[r2SCAN+U] CuZn2IrO6 [P2_1/c]: field gradient Vzz (Ir) = 22.5 ×10²¹ V/m², field gradient's asymmetry (Ir) = 0.30, quadrupole coupling size (Ir) = 443 MHz, highest NQR line (Ir) = 225 MHz
[r2SCAN+rVV10] Rb6AlS4 [P6_3mc]: nearest neighbours (Al–S) = 2.29 Å, nearest neighbours (Rb–S) = 3.31 Å
[DFT-r2SCAN] β-Ga2O3 [C2/m], Ge on Ga's site next to a vacancy of O: binding energy (positive if they attract) (Ge_Ga(+1) + v_O(0) → Ge_Ga–v_O(+1)) = 0.43 eV
[r2SCAN + spin-orbit coupling] Sn5Se7 [C2/m], electrons (remark: The undoped crystal's own electrons and holes change the coefficient by 10 μV/K or more up to 10²¹ per cm³ at 300 K, up to 10²¹ at 600 K and up to 10²¹ at 900 K, and the second set's often at heavier doping and lower temperature too. Those values, of which some even have their sign reversed, hang on the overlap, and on giving electrons and holes the same relaxation time. r2SCAN can close a real gap. HSE06 gives these bands no gap): Seebeck coefficient at 600 K (doping 1e+19 per cm³) = 0 μV/K
[DFT-r2SCAN] Sr2MgAu [Amm2], Mössbauer hyperfine parameters of 197Au: quadrupole splitting (Au) = 1.12 mm/s, field gradient Vzz (Au) = 10.3 ×10²¹ V/m², field gradient's asymmetry (Au) = 0.43
[HSE06 + spin-orbit coupling] In0.625Ga0.375As0.6875Sb0.3125/Al0.9375Ga0.0625Sb on InAs(001): electron barrier from the first layer into the second = 1.114 eV, calculated first layer's gap = 0.216 eV
[DFT-HSE06] luzonite-type In0.25Ga0.75As, H at an interstitial site: transition level above valence band (+1/-1) = 0.89 eV, transition level below conduction band (+1/-1) = 0.11 eV
[r2SCAN+rVV10 with HSE06 band edges] cinnabar (HgS), S monovacancy, optimal growth conditions for forming the defect (remark: further charges may be stable): formation energy with Fermi level at valence band top (charge +2) = -0.42 eV, formation energy with Fermi level at valence band top (charge 0) = 0.84 eV
[DFT-r2SCAN] ordered BeTe0.5Se0.5 [P-4m2]: refractive indices for light polarised (across c) = 2.509, refractive indices for light polarised (along c) = 2.507
[r2SCAN + spin-orbit coupling] Fe4Rh [I4/mmm]: magnetic anisotropy constant = -0.054 MJ/m³, magnetic anisotropy energy = -0.0052 meV per magnetic atom
[r2SCAN + spin-orbit coupling] Fe7Al2 [P-3m1]: magnetic anisotropy constant = 0.78 MJ/m³, magnetic anisotropy energy = 0.076 meV per magnetic atom, magnetic anisotropy field = 1.1 T, magnetic hardness parameter = 0.53, bound on the energy product = 687 kJ/m³
[DFT-r2SCAN] YbMgNi4 [F-43m]: states at Fermi level with spin-orbit coupling = 1.51 per eV per atom
[r2SCAN+rVV10] SrLa2P [R-3m]: field gradient Vzz (Sr) = -3.26 ×10²¹ V/m², field gradient's asymmetry (Sr) = 0.00, quadrupole coupling size (Sr) = 24.0 MHz, highest NQR line (Sr) = 4.01 MHz, field gradient Vzz (La) = 0.32 ×10²¹ V/m², field gradient's asymmetry (La) = 0.00
[DFT-r2SCAN] CuAuZn6 [P-1], Mössbauer hyperfine parameters of 197Au: quadrupole splitting (Au) = 1.66 mm/s, field gradient Vzz (Au) = 15.7 ×10²¹ V/m², field gradient's asymmetry (Au) = 0.01
[r2SCAN+rVV10] Zn2OsCl8 [P-1]: mean electron mass = 13.00 m_e
[r2SCAN+rVV10 shifted to the HSE06 gap] C16H8I2N2O2 [P21/c]: refractive index at 589 nm = 1.30
[r2SCAN + spin-orbit coupling] MnRu5 [P-62m]: orbital moments (spins along c, Mn) = 0.032 μB
[r2SCAN with HSE06 band edges] β-MgMoO4, Mg self-interstitial (remark: further charges may be stable): unpaired electrons (charge 0) = 2
[r2SCAN + spin-orbit coupling] Zr6FeIn2 [P-62m]: orbital moments (spins along c, Fe) = 0.034 μB, orbital moments (spins along [120], Fe) = 0.034 μB
[r2SCAN with HSE06 band edges] Ca3Al2As4 [C2/c], antisite Al on the As sublattice, 8f site at (0.11, 0.33, 0.48): unpaired electrons (charge 0) = 2
[DFT-r2SCAN] YbAuSi [Imm2]: field gradient Vzz (Au) = 35.9 ×10²¹ V/m², field gradient's asymmetry (Au) = 0.12, quadrupole coupling size (Au) = 475 MHz, highest NQR line (Au) = 238 MHz
[r2SCAN+rVV10] Rb6HgBr8 [R-3]: quadrupole coupling size (Hg) = 1.03 MHz, highest NQR line (Hg) = 0.515 MHz
[DFT-r2SCAN] Ni7Ge [Fm-3m]: lowest plasmon = 13.86 eV
[DFT-r2SCAN] CrPaRuO6 [P-31c]: mean field temperature = 250 K, Curie Weiss temperature = -220 K, spin wave stiffness = 597 meV Å², exchange stiffness = 2.3 pJ/m
[r2SCAN with HSE06 band edges] ZnInGaO4 [Cmcm], antisite In on the Zn sublattice, optimal growth conditions for forming the defect (remark: further charges may be stable): formation energy with Fermi level at valence band top (charge +1) = -2.21 eV, formation energy with Fermi level at valence band top (charge 0) = 0.51 eV
[DFT-r2SCAN] SrPt3Si2 [P6_3/mmc]: daylight through a 10 nm film = 32 %
[SCAN] Na [Im-3m]: elastic constant C44 = 6.4 GPa, elastic constant C66 = 6.4 GPa; vs measured: C44 4.2 GPa (cubic, single crystal, 298 K, adiabatic)
[r2SCAN+rVV10] Cs4AgAuI2 [P2/m]: field gradient Vzz (Au) = 0.50 ×10²¹ V/m², field gradient's asymmetry (Au) = 0.95, quadrupole coupling size (Au) = 6.57 MHz, highest NQR line (Au) = 3.75 MHz
[r2SCAN+rVV10 with HSE06 band edges] rhombohedral Bi2GeTe4(0001)/monoclinic PbTi3O7(001) junction (remark: this method missed its lab check): conduction offset (film less substrate) = -1.35 eV
[DFT-r2SCAN] CaY2RhO6 [P21/c]: elastic constant (C35) = 1.6 GPa
[G₀W₀@r2SCAN] AlVTe2O8 [P2_1/c], structure from r2SCAN with the rVV10 vdW correction: calculated band gap = 4.47 eV; vs measured: band gap 2.9 eV (UV-vis diffuse reflectance)
[HSE06 + spin-orbit coupling] Tl3VSe4 [I-43m], electrons: Seebeck coefficient at 600 K (doping 1e+18 per cm³) = -793 μV/K, Seebeck coefficient at 600 K (doping 1e+19 per cm³) = -594 μV/K, Seebeck coefficient at 600 K (doping 1e+20 per cm³) = -396 μV/K, Seebeck coefficient at 600 K (doping 1e+21 per cm³) = -201 μV/K